First-principles data

## Ta2CrMn3 (space group R-3m)
SevenNet-l3i5 (machine-learned potential) results
elastic constant C44: 52.25 GPa
Poisson's ratio (Hill average): 0.376

## RbNa2TaSe4 (space group I-42m)
DFT (PBEsol) results
elastic constant C44: 4.77 GPa

## AuBa2O4 (space group I4/mmm)
MACE-MPA-0 (machine-learned potential) results
elastic constant C44: 28.28 GPa
Poisson's ratio (Hill average): 0.293
longitudinal speed of sound in a polycrystal: 3.948 km/s
transverse speed of sound in a polycrystal: 2.137 km/s
elastic Debye temperature: 275.2 K

## ZrAu2Al (space group P63/mmc)
PET-OMat-S (machine-learned potential) results
elastic constant C44: 49.78 GPa
Poisson's ratio (Hill average): 0.351
longitudinal speed of sound in a polycrystal: 4.111 km/s
transverse speed of sound in a polycrystal: 1.969 km/s
elastic Debye temperature: 248.0 K

## EuHCl (space group P4/nmm)
PET-OMat-S (machine-learned potential) results
elastic constant C44: 27.20 GPa
Poisson's ratio (Hill average): 0.229
longitudinal speed of sound in a polycrystal: 3.590 km/s
transverse speed of sound in a polycrystal: 2.130 km/s
elastic Debye temperature: 264.0 K

## LuTeH (space group P-6m2)
vdW-DF-cx results
elastic constant C44: 64.85 GPa
Poisson's ratio (Hill average): 0.186
longitudinal speed of sound in a polycrystal: 4.024 km/s
transverse speed of sound in a polycrystal: 2.500 km/s
elastic Debye temperature: 312.8 K

## AgTa8 (space group I4/mmm)
EAM (force field) results
elastic constant C44: 81.44 GPa
Poisson's ratio (Hill average): 0.335
longitudinal speed of sound in a polycrystal: 4.018 km/s
transverse speed of sound in a polycrystal: 2.000 km/s
elastic Debye temperature: 254.4 K

## Cu2Co3 (space group R-3m)
MEAM (force field) results
elastic constant C44: 57.97 GPa
Poisson's ratio (Hill average): 0.342
longitudinal speed of sound in a polycrystal: 5.710 km/s
transverse speed of sound in a polycrystal: 2.800 km/s
elastic Debye temperature: 415.0 K

## InSc2N3 (space group I4/mmm)
DFT (PBEsol) results
elastic constant C44: 138.1 GPa
Poisson's ratio (Hill average): 0.229
longitudinal speed of sound in a polycrystal: 8.004 km/s
transverse speed of sound in a polycrystal: 4.747 km/s
elastic Debye temperature: 690.5 K

## Ti3NbHfC5 (space group I4mm)
SevenNet-0 (machine-learned potential) results
elastic constant C44: 116.1 GPa
Poisson's ratio (Hill average): 0.266
longitudinal speed of sound in a polycrystal: 8.104 km/s
transverse speed of sound in a polycrystal: 4.574 km/s
elastic Debye temperature: 681.3 K

## Pt2YMg (space group P4/mmm)
PET-MAD-S 1.6 (machine-learned potential) results
remark: doubtful: it relaxed to a cell whose proportions differ from the given one's by over 8%
elastic constant C44: 47.04 GPa
Poisson's ratio (Hill average): 0.346
longitudinal speed of sound in a polycrystal: 3.669 km/s
transverse speed of sound in a polycrystal: 1.780 km/s
elastic Debye temperature: 224.6 K

## PbSn4SeTe4 (space group I4/mmm)
SevenNet-0 (machine-learned potential) results
elastic constant C44: 10.07 GPa
Poisson's ratio (Hill average): 0.269
longitudinal speed of sound in a polycrystal: 3.146 km/s
transverse speed of sound in a polycrystal: 1.770 km/s
elastic Debye temperature: 184.0 K
expt.: Pb0.2Sn0.8Se0.2Te0.8 (alloy, Fm-3m): Debye temperature = 190.5 K (from elastic constants, from measured sound speeds)

## strontium gallium sulfide (space group I422)
PET-OMat-S (machine-learned potential) results
elastic constant C44: 19.01 GPa
highest zone-centre vibration of the computed cell: 379.6 cm⁻¹
Poisson's ratio (Hill average): 0.254
longitudinal speed of sound in a polycrystal: 4.251 km/s
transverse speed of sound in a polycrystal: 2.440 km/s
elastic Debye temperature: 278.5 K

## ZrYP2 (space group R-3m)
PET-OMat-S (machine-learned potential) results
elastic constant C44: 89.17 GPa
Poisson's ratio (Hill average): 0.244
longitudinal speed of sound in a polycrystal: 6.194 km/s
transverse speed of sound in a polycrystal: 3.605 km/s
elastic Debye temperature: 436.2 K

## NiLaCa2 (space group P4mm)
MACE-MPA-0 (machine-learned potential) results
elastic constant C44: 9.52 GPa
Poisson's ratio (Hill average): 0.289
longitudinal speed of sound in a polycrystal: 3.376 km/s
transverse speed of sound in a polycrystal: 1.838 km/s
elastic Debye temperature: 193.3 K

## Al5Cu5Ag2 (space group P3m1)
PET-OMat-S (machine-learned potential) results
elastic constant C44: 25.80 GPa
Poisson's ratio (Hill average): 0.369